Computed values

When CsCl-type cesium auride (space group Pm3̄m) is calculated with r²SCAN, the atomic volume is 39.2 Å³/atom. Measurements on it find a volume of 38.60 Å³/atom (293 K, diffraction).
We ran PBE on α-aluminum and found that its atomic volume is 16.5 Å³/atom. As measured, Al (Fm-3m) has a volume of 16.60 Å³/atom (diffraction).